{"compound": "A-site-ordered perovskite YCr4Cu3O12", "method": "SevenNet-l3i5 (machine-learned potential)", "volume [Å³ per atom]": 10.1}
{"compound": "WRu6Si5", "space_group": "Cmmm, orthorhombic", "method": "PBEsol", "elastic Debye temperature [K]": 431.9}
{"compound": "Zr3Co3Zn2Hg", "space_group": "Amm2, orthorhombic", "system": "(001)-plane biaxial strain: -4.5%", "method": "r2SCAN", "remark": "doubtful", "volume [Å³ per atom]": 15.5}
{"compound": "C14H14Cl2N2O4Pt", "space_group": "C2/c, monoclinic", "system": "under 6 GPa", "method": "HSE06+D3", "calculated band gap [eV]": 3.33}
{"compound": "TlC4O2F2", "space_group": "P-1", "observed": "volume 13.59 Å³/atom (293 K, diffraction)", "method": "r2SCAN", "volume [Å³ per atom]": 13.3}
{"compound": "Tl2SnF2Cl4", "space_group": "C2/m, monoclinic", "system": "(001)-plane biaxial strain: +1%", "method": "vdW-DF-cx", "mean electron mass [electron masses]": 0.86}
{"compound": "W5Mo7", "space_group": "P2/m, monoclinic", "system": "(001)-plane biaxial strain: +2%", "method": "r2SCAN", "longest distance from Mo to its first shell of neighbours [Å]": 2.796, "strain normal to the (001) plane [%]": -1.584}
{"compound": "orthorhombic FeSi2", "system": "(100)-plane biaxial strain: +3%", "observed": "unstrained FeSi2 (Cmce): hole mass 0.9 m_e (multi-band fit to Udono's measured conductivity)", "method": "TASK", "hole mass (harmonic mean over directions) [m_e]": 0.293}
{"compound": "Cu3CS4", "space_group": "I-42m, tetragonal", "method": "HISS", "volume [Å³ per atom]": 15.4}
{"compound": "ScAgNiGa", "space_group": "P63mc", "method": "r2SCAN", "energy of formation [eV per atom]": -0.42}
{"compound": "InSiO3", "space_group": "P-31m, trigonal", "system": "uniaxial strain ∥ [1-100]: -3%", "method": "HSE06", "lattice constant a [Å]": 5.098, "lattice constant c [Å]": 5.817, "density [g/cm³]": 4.750, "mean distance to the nearest neighbour [Å]": 1.751, "shortest distance from In to its first shell of neighbours [Å]": 2.133, "longest distance from In to its first shell of neighbours [Å]": 2.179}
{"compound": "GeScSbTe4", "space_group": "Cm, monoclinic", "method": "r²SCAN+rVV10", "density [g/cm³]": 5.777, "mean distance to the nearest neighbour [Å]": 2.881, "lattice constant a [Å]": 28.84, "lattice constant b [Å]": 4.143, "lattice constant c [Å]": 7.241, "β of the conventional cell [°]": 94.90}
{"compound": "MgTaPdAu", "space_group": "P4mm, tetragonal", "method": "HSE06", "remark": "doubtful: it includes the strain energy of another functional's geometry", "energy of formation [eV per atom]": -0.40}
{"compound": "KMgPO4", "space_group": "P21/c, monoclinic", "method": "HSE06", "calculated smallest direct gap [eV]": 6.548}
{"compound": "C20H10F8O4", "space_group": "P-1, triclinic", "method": "HSE06+D3(BJ)", "remark": "doubtful: it includes the strain energy of another functional's geometry", "energy of formation [eV per atom]": -0.52}
{"compound": "PuGe3", "space_group": "Pm-3m", "method": "LDA", "remark": "not the ground state", "calculated band gap [eV]": 0.00}